Q: What does r2SCAN+rVV10 give for K12Hg2AsTe5 in R-3m?
A: The formation energy is -1.00 eV per atom.

Q: What does r2SCAN give for the (001) surface plane of La4Zn2O in I4/mmm (remark: on (001), N next to La, H to La and Zn)?
A: The barrier to splitting adsorbed NH3 in r2SCAN is 0.79 eV, the barrier to splitting gaseous NH3 in r2SCAN is 0.06 eV, the energy of NH3's fragments side by side in r2SCAN is -1.28 eV and the transition-state energy for splitting NH3 in r2SCAN is 0.06 eV.

As measured, MgMoN2 (P63/mmc) has a volume of 9.68 Å³/atom (298 K, diffraction).
Q: What does r2SCAN+rVV10 give for rocksaline MgMoN2?
A: The volume is 9.6 Å³ per atom.

Q: What does HSE06 give for Gd12Al12O35 in P1?
A: The calculated band gap with spin-orbit coupling is 2.76 eV.

Q: What does r2SCAN give for MgAlIO6 in P42nm?
A: The bulk modulus is 184 GPa.

Task: estimate the r2SCAN+rVV10 result for LiInP2Se6 in P-31c.
Answer: magnetic moment 0.00 μB per atom

Q: What does r2SCANh give for Lu15ScTi7GeO40 in P1?
A: The formation energy is -3.58 eV per atom.

Q: What does r2SCAN give for the (112) surface plane of ZrGaAlSi in I-4m2?
A: The work function is 4.33 eV.

Q: What does r2SCAN give for Zr24IrO47 in P1?
A: The formation energy is -3.61 eV per atom.

Q: What does r2SCAN give for the (100) surface plane of Ta2O5 in C2/m?
A: The surface energy is 0.83 J/m².

Q: What does r2SCAN give for LiZn5Ti12O30 in Amm2 (remark: the magnetic order is undecided)?
A: The magnetic moment is 0.02 μB per atom.

Task: estimate the r2SCAN result for Ba2Sr3O(O2)4 in C2.
Answer: shear modulus 37 GPa and Young's modulus 96 GPa

Task: estimate the r2SCAN result for the (110) surface plane of Ag3GeO4 in P-43n.
Answer: work function 5.64 eV

Task: estimate the QSGW with the vertex result for Sc(SH)S in R3m.
Answer: band gap by QSGW with the vertex 3.53 eV and least direct gap by QSGW with the vertex 4.36 eV

Q: What does r2SCAN give for KY4Ge5 in Cmcm?
A: The volume is 24.2 Å³ per atom.

Task: estimate the PBEsol result for CsTi4Mo6In4 in P4/mmm.
Answer: calculated band gap 0.00 eV

Q: What does r2SCAN give for the (01-12) surface plane of Ba4CuZn3Si19 in R3c?
A: The surface energy is 0.90 J/m².

Task: estimate the r2SCAN result for Co3In6Te in I4/mmm.
Answer: largest atomic moment 1.25 μB, magnetisation 0.00 T, size of the spin polarisation at Fermi level 0.00 % and lead of parallel spins over the best other order -41 meV per magnetic atom

Task: estimate the r2SCAN result for the (041) surface plane of YGe3 in Cmcm.
Answer: work function 4.30 eV

Q: What does r2SCAN give for Sn4Os3O14 in Cmmm?
A: The volume is 11.5 Å³ per atom.

Q: What does r2SCAN give for the (0001) surface of Ti13Sn8N7 in R3m?
A: The surface energy is 0.37 J/m².

Q: What does r2SCAN give for the (001) surface plane of MgCr4Pd5Pt2 in P4/mmm?
A: The adsorption energy of whole CO2 in r2SCAN is -0.83 eV.

Q: What does r2SCAN+rVV10 give for Cs18O4Te3 in P21/m?
A: The volume is 49.3 Å³ per atom.

Task: estimate the r2SCAN result for Li4Ba2CaSi2N6 in C2/m.
Answer: magnetic moment 0.00 μB per atom